First-principles data

BN (space group P6̄m2), under biaxial strain of +1% in the (0001) plane
functional: rev-vdW-DF2
cell parameter a: 2.537 Å
cell length c: 6.520 Å
crystallographic density D_x: 2.267 g/cm3
avg. NN distance r_NN: 1.465 Å
shortest center-to-vertex distance in the B coordination polyhedron: 1.465 Å
distance from boron to the furthest atom in its first coordination sphere: 1.465 Å
experiment: unstrained BN (cubic, F-43m): density 3.47 g/cm³ (298 K); unstrained BN (α, hexagonal, P-6m2): a = 2.504, c = 6.661 Å

Cu₃Te₂ (space group P4mm), under biaxial strain of +1.5% in the (001) plane
functional: GGA-PBEsol
cell parameter a: 4.054 Å
cell length c: 5.819 Å
crystallographic density D_x: 7.742 g/cm3
avg. NN distance r_NN: 2.602 Å
shortest center-to-vertex distance in the Cu coordination polyhedron: 2.579 Å
distance from copper to the furthest atom in its first coordination sphere: 2.871 Å

Co₃Ni₂Si₁₀ (space group C2/m), +2% [001] uniaxial strain
functional: GGA-PBEsol
cell parameter a: 6.516 Å
b: 3.741 Å
cell length c: 15.85 Å
crystallographic density D_x: 4.998 g/cm3
avg. NN distance r_NN: 2.297 Å
shortest center-to-vertex distance in the Si coordination polyhedron: 2.284 Å

orthorhombic TiNiSi, under biaxial strain of +2% in the (001) plane
functional: GGA-PBEsol
cell parameter a: 6.213 Å
b: 3.699 Å
cell length c: 6.859 Å
crystallographic density D_x: 5.674 g/cm3
avg. NN distance r_NN: 2.395 Å
shortest center-to-vertex distance in the Ni coordination polyhedron: 2.297 Å
experiment: TiNiSi (Pnma): a = 6.148, b = 3.67, c = 7.017 Å (diffraction, on the paper's own axes)

EuAg₅ (space group P6/mmm)
functional: GGA-PBE
cell parameter a: 5.671 Å
cell length c: 4.694 Å
crystallographic density D_x: 8.780 g/cm3
avg. NN distance r_NN: 2.917 Å
shortest center-to-vertex distance in the Eu coordination polyhedron: 3.274 Å
distance from europium to the furthest atom in its first coordination sphere: 3.681 Å
experiment: a = 5.62, c = 4.644 Å (diffraction)

W₃MoGeSi₇ (space group Cm), under biaxial strain of +2.4% in the (001) plane
functional: r2SCAN meta-GGA
cell parameter a: 12.77 Å
b: 3.302 Å
cell length c: 8.437 Å
crystallographic density D_x: 8.955 g/cm3
avg. NN distance r_NN: 2.596 Å
shortest center-to-vertex distance in the W coordination polyhedron: 2.601 Å

ordered MgS₀.₅Se₀.₅ (space group P4/mmm), +0.75% [110] uniaxial strain
functional: GGA-PBEsol
cell parameter a: 3.773 Å
cell length c: 5.307 Å
crystallographic density D_x: 3.509 g/cm3
avg. NN distance r_NN: 2.653 Å
shortest center-to-vertex distance in the Se coordination polyhedron: 2.653 Å
distance from selenium to the furthest atom in its first coordination sphere: 2.680 Å

ScInO₃ (space group R32)
functional: r2SCAN meta-GGA
cell parameter a: 5.423 Å
cell length c: 14.53 Å
crystallographic density D_x: 5.594 g/cm3
avg. NN distance r_NN: 2.103 Å
shortest center-to-vertex distance in the O coordination polyhedron: 2.081 Å
distance from oxygen to the furthest atom in its first coordination sphere: 2.272 Å

ordered Cd₀.₇₅Zn₀.₂₅Se (space group P3m1), under biaxial strain of -1.5% in the (0001) plane
functional: GGA-PBEsol
cell parameter a: 4.153 Å
cell length c: 14.07 Å
crystallographic density D_x: 5.676 g/cm3
avg. NN distance r_NN: 2.550 Å
shortest center-to-vertex distance in the Zn coordination polyhedron: 2.441 Å
distance from zinc to the furthest atom in its first coordination sphere: 2.505 Å

BiCoS₃ (space group P4mm)
functional: GGA-PBEsol
cell parameter a: 4.061 Å
crystallographic density D_x: 6.237 g/cm3
avg. NN distance r_NN: 2.299 Å
shortest center-to-vertex distance in the Bi coordination polyhedron: 2.812 Å
distance from bismuth to the furthest atom in its first coordination sphere: 3.032 Å

orthorhombic MgSiN2 (space group Pna21), +2% biaxial strain in the (010) plane
functional: GGA-PBEsol
cell parameter a: 5.382 Å
b: 6.367 Å
cell length c: 5.094 Å
crystallographic density D_x: 3.060 g/cm3
avg. NN distance r_NN: 1.836 Å
shortest center-to-vertex distance in the Mg coordination polyhedron: 2.082 Å
experiment: MgSiN2 (Pna21): a = 5.272, b = 6.473, c = 4.986 Å (300 K, time-of-flight neutron powder diffraction, on the paper's own axes); unstrained MgSiN2 (Pna21): density 3.12 g/cm³ (X-ray density, X-ray powder diffraction)

ordered Hf₀.₂₅Ti₀.₇₅O₂ (space group Cmmm), under biaxial strain of +1% in the (001) plane
functional: GGA-PBEsol
cell parameter a: 6.616 Å
b: 6.658 Å
cell length c: 5.989 Å
crystallographic density D_x: 5.666 g/cm3
avg. NN distance r_NN: 1.959 Å
shortest center-to-vertex distance in the Ti coordination polyhedron: 1.938 Å

WMoS₂Se₂ (space group Cm)
functional: PBE+D3(BJ)
cell parameter a: 12.61 Å
b: 3.217 Å
cell length c: 5.573 Å
crystallographic density D_x: 7.468 g/cm3
avg. NN distance r_NN: 2.445 Å
β angle of the conventional unit cell: 99.14 degrees

TiF (space group Fm3̄m), under 10 GPa pressure
functional: DFT-LDA
cell parameter a: 4.360 Å
crystallographic density D_x: 5.359 g/cm3
avg. NN distance r_NN: 2.180 Å

ScIn₂GaO₆ (space group R3), under biaxial strain of -2.4% in the (0001) plane
functional: GGA-PBE
cell parameter a: 5.257 Å
cell length c: 14.75 Å
crystallographic density D_x: 6.214 g/cm3
avg. NN distance r_NN: 2.026 Å
shortest center-to-vertex distance in the Sc coordination polyhedron: 2.044 Å
distance from scandium to the furthest atom in its first coordination sphere: 2.179 Å

Nb₃AlC₂ (space group P6₃/mmc)
functional: GGA-PBEsol
cell parameter a: 3.097 Å
cell length c: 19.06 Å
crystallographic density D_x: 6.916 g/cm3
avg. NN distance r_NN: 2.288 Å
shortest center-to-vertex distance in the C coordination polyhedron: 2.163 Å
distance from carbon to the furthest atom in its first coordination sphere: 2.220 Å